First-principles data

| crystal | symmetry | case | functional | remark | result | observed |
|---|---|---|---|---|---|---|
| NaPS2 | #160 | - | MS2 | - | theoretical band gap 0.85 eV | - |
| ordered In0.2Al0.8N | #166 | +0.8% biaxial strain parallel to (0001) | PET-OMat-S+D3(BJ) (machine-learned potential) | - | mean lattice thermal conductivity at 300 K 14.88 W/(m K); lattice thermal conductivity across the c axis at 300 K 16.88 W/(m K); lattice thermal conductivity along the c axis at 300 K 10.90 W/(m K); mean lattice thermal conductivity at 300 K with a single isotope of each element 14.90 W/(m K) | - |
| MoNi4 | I4/m | - | HSE06 | - | formation energy 0.10 eV/atom | - |
| sodium strontium thallium chloride NaSr2TlCl6 | #146 | - | LDA (VWN) | - | theoretical band gap 4.17 eV | - |
| Rb4SnGe3Sb2Bi2 | #8 | - | PBEsol | - | volume 35.4 Å³/atom | - |
| Mg2La2Li2Si3Ge | #5 | - | HISS | - | density of states within about 0.2 eV of the Fermi level 0.320 states/eV per atom | - |
| Al2BP2As | #119 | - | r2SCAN | - | volume 18.1 Å³/atom | - |
| calcium aluminum bismuth oxide Ca2AlBiO6 | #87 | - | PBEsol | - | volume 11.8 Å³/atom | - |
| sodium tantalum bismuth oxide Na2TaBiO6 | #146 | - | MACE-MPA-0 (machine-learned potential) | - | lowest optical phonon at the zone centre (negative if imaginary) 12.38 cm⁻¹ | - |
| Mg2CdHgS2Se2 | Pmm2 | - | PBEsol | doubtful | static dielectric constant 10.4 | - |
| monoclinic indium orthovanadate | #12 | - | HSE06 | without LO-TO splitting | highest zone-center phonon 1005 cm-1 | InVO4 (Cmcm): highest zone-centre phonon = 918 cm⁻¹ (Raman) |
| BaCrNiAs2 | I-4m2 | - | r2SCAN+rVV10 | doubtful | formation energy -0.78 eV/atom | - |
| Ta-Ni compound TaNi2 | #71 | - | PBEsol | - | volume 12.8 Å³/atom | TaNi2 (I4/mmm): volume = 13.23 Å³/atom (diffraction) |
| magnesium cadmium copper sulfide Mg2CdCuS4 | #160 | - | PBEsol | - | density of states within about 0.2 eV of the Fermi level 0.557 states/eV per atom | - |
| lanthanum titanium phosphide LaTiP2 | #166 | - | PET-OMAD-S (machine-learned potential) | - | bulk modulus 98 GPa | - |
| barium calcium silver arsenide BaCaAg2As2 | #164 | +1% biaxial strain parallel to (11-20) | BEEF-vdW | - | energy relative to the unstrained cell 1.213 meV/atom; mean in-plane stress, positive in tension 0.780 GPa | - |
| La3Fe2Au2 | C2/m | - | OFR2 | doubtful: it includes the strain energy of another functional's geometry | formation energy -0.38 eV/atom | - |
| sodium radium phosphide Na4RaP2 | #166 | - | HSE06 | - | volume 26.2 Å³/atom | - |
| SrGe2Te3 | P-3m1 | on the lattice of SrSn2Te3 | PBEsol | without LO-TO splitting | highest zone-center phonon 135 cm-1 | - |
| CuPN2 | I-42d | +1.5% uniaxial strain along [110] | PET-OMat-S (machine-learned potential) | - | mean lattice thermal conductivity at 300 K 7.984 W/(m K); lattice thermal conductivity across the c axis at 300 K 6.932 W/(m K); lattice thermal conductivity along the c axis at 300 K 10.09 W/(m K); mean lattice thermal conductivity at 300 K with a single isotope of each element 8.007 W/(m K) | - |
| calcium hafnium zirconium nitride Ca3Hf2ZrN6 | #12 | - | AM05 | doubtful: it includes the strain energy of another functional's geometry | formation energy -1.61 eV/atom | - |
| CuGe2Sb2As | Cm | - | r2SCAN | - | density of states within about 0.4 eV of the Fermi level 0.104 states/eV per atom; highest zone-centre vibration of the computed cell 256.8 cm⁻¹; energy of mixing from CuGe2As3 and CuGe2Sb3 in the Imm2 structure -5.581 meV/atom | - |
| Ag-Al compound Ag3Al | #194 | - | SevenNet-0 (machine-learned potential) | - | volume 17.3 Å³/atom | - |
| GaBNAs | #187 | -3% biaxial strain parallel to (0001) | LDA (VWN) | - | theoretical smallest direct gap 0.338 eV | - |
| gold lanthanum oxide AuLaO2 | #166 | - | PBEsol | without LO-TO splitting | highest zone-center phonon 642 cm-1 | - |
| indium gallium bismuth sulfide InGaBi2S2 | #8 | - | SevenNet-0+D3(BJ) (machine-learned potential) | - | volume 25.9 Å³/atom | - |
| NaBC | #194 | -3% biaxial strain parallel to (0001) | r2SCAN+D3(BJ)-ATM | - | lowest optical phonon at the zone centre (negative if imaginary) 167.7 cm⁻¹ | - |
| rubidium sodium silver telluride RbNaAg2Te2 | #164 | - | optB88-vdW | - | volume 29.5 Å³/atom | - |
| Ir2B3 | P63/mmc | - | PET-OMat-S (machine-learned potential) | - | bulk modulus 275 GPa | - |
| cesium copper selenide CsCuSe | #63 | - | SCAN | - | theoretical smallest direct gap 1.796 eV | - |
| copper cobalt chromium oxide Cu2CoCrO4 | #12 | +2.4% biaxial strain parallel to (001) | PBEsol | - | theoretical band gap 0.68 eV | - |
| tin lead silicide Sn3Pb3Si2 | #156 | - | r2SCAN | - | volume 33.3 Å³/atom | - |